Calculated properties

At the GGA-PBEsol level, PdNiIn2 (Fm-3m) shows an incompressibility of 138 GPa.

At the PET-OMAD-S (machine-learned potential) level, Sr₂In₃ (Fdd2) shows an incompressibility of 34 GPa.

At the GGA-PBEsol level, ScPd6PbGe (P-6) shows an incompressibility of 145 GPa.

At the MACE-MPA-0 (machine-learned potential) level, Bi₄YIn₃O₁₂ (P1) shows an incompressibility of 81 GPa.

At the GGA-PBEsol level, Sr₂Ga₂Ge (C2/m) shows an incompressibility of 42 GPa.

According to r²SCAN, HfZr₂ZnO (Cmc2₁) has an incompressibility of 149 GPa.

According to r²SCAN, Co₄P₄Te₃Se (Pc) has an incompressibility of 123 GPa.

At the GGA-PBEsol level, IrPdSi2 (Pmc21) shows an incompressibility of 199 GPa.

According to PET-MAD-S 1.6 (machine-learned potential), Pd₈Au₂Te (C2/m) has an incompressibility of 149 GPa.

At the r²SCAN level, FeCo₂Pt₅Ni₂ (P4/mmm) shows an incompressibility of 230 GPa.

According to GGA-PBEsol, Pt₆Al₃In₅Si (R3) has an incompressibility of 138 GPa.

At the GGA-PBEsol level, Lu₂AlGaC₂ (Pm) shows an incompressibility of 115 GPa.

According to SevenNet-0+D3(BJ) (machine-learned potential), PbMn₂Br₆ (C2/m) has an incompressibility of 20 GPa.

According to PET-MAD-S 1.6 (machine-learned potential), Be₂Cu₄SnGeS₈ (C2) has an incompressibility of 78 GPa.

At the SevenNet-l3i5 (machine-learned potential) level, Na4Ag2SbBi (Amm2) shows an incompressibility of 24 GPa.

According to GGA-PBEsol, TiRu₂Ni₃Al₄ (P4mm) has an incompressibility of 189 GPa.

According to SevenNet-0 (machine-learned potential), LaYSc2O8 (Cm) has an incompressibility of 121 GPa.

According to HSE, InGa₂AlP₂As₂ (Fmm2) has an incompressibility of 76 GPa.

According to DFT-LDA, Ca2HgI4 (R-3m) has an incompressibility of 16 GPa.

According to PET-OMAD-S (machine-learned potential), Ga2In2B2AsSb5 (Pmm2) has an incompressibility of 60 GPa.

According to GGA-PBEsol, ordered Hf₀.₅Zr₀.₅N (P6₃/mmc) has an incompressibility of 270 GPa.

According to MACE-MPA-0 (machine-learned potential), Ca₃MgS₄ (Cmmm) has an incompressibility of 60 GPa.

According to GGA-PBEsol, Co₆BPb₂ (Fm3̄m) has an incompressibility of 194 GPa.

At the PET-OMat-S (machine-learned potential) level, cubic barium stannate shows an incompressibility of 133 GPa. In the lab, BaSnO3 (Pm-3m) shows a bulk modulus of 176 GPa (cubic perovskite, powder, 300 K, high-pressure synchrotron x-ray diffraction).